DFT results

With DFT (LDA), we obtain for W2IrPt [Pmm2] (+3% uniaxial strain along [010]) a DOS within ~0.2 eV of EF of 0.526 states/eV per atom and a ⟨vF⟩ of 5.171 10⁵ m/s. With PBE+D3, we obtain for Al₃PAs₂ [Cc] (remark: doubtful) an electron band mass of 0.32 m₀. With DFT (LDA), we obtain for Sc2AlN3 [C2/c] (remark: doubtful) an electron band mass of 0.29 m₀. In experiments on LiCl (Fm-3m), the shear modulus is 19.3 GPa, the Young's modulus is 47.97 GPa (NaCl structure, polycrystal, 298 K, Voigt-Reuss-Hill average of single-crystal constants, from single-crystal elastic constants), the C11 is 49.3 GPa (at room temperature, on a single crystal), the C12 is 22.8 GPa (rock-salt, single crystal, 298 K) and the C44 is 24.95 GPa (single crystal, 295 K). Calculations on B1 lithium chloride with PBE+D3(BJ) yield a VRH shear modulus G of 26.72 GPa, a Young's modulus (Voigt–Reuss–Hill average) of 65.43 GPa, a C11 of 73.14 GPa, a C12 of 22.75 GPa and a C44 of 27.79 GPa. Calculations on PbTiBa₂O₆ [Amm2] (uniaxially strained by -3% along [100]) with DFT-PBEsol yield an a of 7.874 Å, a length of lattice vector b of 5.987 Å, a length of lattice vector c of 6.075 Å, a theoretical density of 7.257 g/cc, an average nearest-neighbor distance ⟨dNN⟩ of 2.105 Å and a shortest bond length from Ti to its first coordination sphere of 1.816 Å. Calculations on hcp Ag [P63/mmc] (-3.6% biaxial strain in the (0001) plane, other dimensions held) with DFT-PBE yield a DOS within ~0.2 eV of EF of 0.285 states/eV per atom, a ⟨vF⟩ of 13.36 10⁵ m/s and an average in-plane normal stress (+ tensile, − compressive) of -10.06 GPa. Calculations on Mo₄S₃Se₅ [Cm] with PBE+D3(BJ) yield an average of the 6 shortest interatomic distances from the Mo site of 2.480 Å. With DFT-HSE06, we obtain for an atomically thin sheet of cadmium(II) chloride a calculated E_gap of 5.26 eV. Calculations on Al₂Sc₂YN₅ [Immm] with rev-vdW-DF2 yield an electron band mass of 0.32 m₀. Calculations on bismuth trisulfide [R3̄m] (+1.5% biaxial strain in (0001), no Poisson relaxation) with r²SCAN+D3(BJ) yield a wavenumber of the lowest-lying optical phonon at the Brillouin zone centre (negative if imaginary) of 39.38 cm⁻¹. Calculations on Si11GeN16 [P1] (+2% uniaxial strain along [001], other dimensions held) with DFT-r2SCAN yield a strain energy Es of 5.228 meV/atom and a uniaxial stress (tension positive) of 8.346 GPa. With PET-OMat-S (machine-learned potential), we obtain for Ga2CO [P3m1] (-1.5% uniaxial strain along [11-20]) a volume of 12.7 Å3/atom. Calculations on Mo₄SSe₇ [Pm] (uniaxially strained by -2.4% along [100]) with rVV10 yield a hole effective mass (harmonic mean over directions) of 0.983 m₀. Calculations on indium gallium zinc oxide [R3m] (uniaxially strained by -3% along [0001]) with PET-OMAD-S (machine-learned potential) yield a strain energy Es of 5.744 meV/atom and a uniaxial stress (tension positive) of -5.139 GPa. With DFT-PBE, we obtain for Al₃P₂As [P3m1] a bulk modulus B0 of 77 GPa. Calculations on BaTiO3 [Amm2] (-2.4% uniaxial strain along [100], other dimensions held) with DFT-PBE yield an average nearest-neighbor distance ⟨dNN⟩ of 2.058 Å, a shortest bond length from Ba to its first coordination sphere of 2.773 Å and a maximum distance from Ba to its first-shell neighbors of 3.086 Å. Calculations on Al₂MnRu [P4/mmm] with DFT-PBEsol yield a DOS within ~0.2 eV of EF of 0.591 states/eV per atom, a ⟨vF⟩ of 3.635 10⁵ m/s, a spin polarisation near the Fermi level of -49.74 % and a largest local magnetic moment (spin contribution) of 2.290 μB. With SevenNet-l3i5 (machine-learned potential), we obtain for Ni₂Fe [I4/mmm] a wavenumber of the lowest-lying optical phonon at the Brillouin zone centre (negative if imaginary) of 158.9 cm⁻¹. When Sb2S3 (Pnma) is measured, the smallest direct gap is 1.72 eV (single crystal, direct, optical absorption). With PBE+D3(BJ), we obtain for antimony(III) sulfide [R3̄m] a calculated Eg^dir of 0.208 eV. Calculations on ZnMnO₂ [Pmc2₁] ((001) in-plane biaxial strain of -3%) with DFT-PBE yield a net magnetic moment μ of 1.25 Bohr magnetons per atom. With DFT-PBEsol, we obtain for Al₄GeO₈ [C2/m] a hole effective mass (harmonic mean over directions) of 4.629 m₀. With HSE06@PBE, we obtain for GaIn₃TeSe₃ [P3m1] (uniaxially strained by -1% along [0001]) a calculated Eg^dir of 0.860 eV. Calculations on CoPtFe₆ [P4/mmm] with PET-OMat-S (machine-learned potential) yield an E_f of -0.06 eV per atom. With PET-OMat-S (machine-learned potential), we obtain for Sn3Si5Ge8 [Cm] (Cm order with 50% unlike pairs) a VRH shear modulus G of 39.57 GPa, a Young's modulus (Voigt–Reuss–Hill average) of 96.99 GPa, a VRH Poisson's ratio of 0.225, a HV (empirical estimate) of 5.976 GPa, a longitudinal sound velocity vl (polycrystalline) of 4.958 km/s and a speed of sound (shear waves, polycrystal) of 2.952 km/s. Calculations on AlGaIn₂As₂P₂ [Pmm2] with PBE+D3(BJ) yield a hole effective mass (harmonic mean over directions) of 0.169 m₀. With DFT-r2SCAN, we obtain for Na2MoO4 [Fd-3m] (+2% biaxial strain in the (001) plane) a strain energy Es of 3.836 meV/atom and an average in-plane normal stress (+ tensile, − compressive) of 2.188 GPa. With PET-OMat-S+D3(BJ) (machine-learned potential), we obtain for AuSi₂N₃ [Cmc2₁] ((100) in-plane biaxial strain of +1.2%) a volume of 11.3 Å3/atom. Calculations on Co₄EuC₄ [P4₂/nmc] with PBE+U yield a volume of 9.4 Å3/atom. Calculations on VWS₄ [P6̄m2] ((0001) in-plane biaxial strain of -3%) with SCAN yield a DOS within ~0.2 eV of EF of 0.132 states/eV per atom, a spin polarisation near the Fermi level of -41.77 % and a largest local magnetic moment (spin contribution) of 0.927 μB. Calculations on PtLa₂O₄ [I4/mmm] with DFT-PBE (remark: doubtful: it includes the strain energy of another functional's geometry) yield an E_f of -2.54 eV per atom. Calculations on Mg2TeS [P4/mmm] with DFT-PBE yield a bulk modulus B0 of 56 GPa. With DFT-r2SCAN, we obtain for Fe3Ir4In [Pmmm] (remark: doubtful: it includes the strain energy of another functional's geometry) an E_f of -0.09 eV per atom.